formula  symmetry  functional  calculated least direct gap [eV]  observed
aluminum orthovanadate  No. 227  HSE06  4.52  -
Li11O4(PO4)  P2  r²SCAN  4.99  -
germanium(II) sulfide  No. 63  HSE06  0.71  GeS (Pnma): smallest direct gap = 1.59 eV (single crystal, 295 K, photoreflectance)
LiMnP  No. 166  HSE06  2.04  -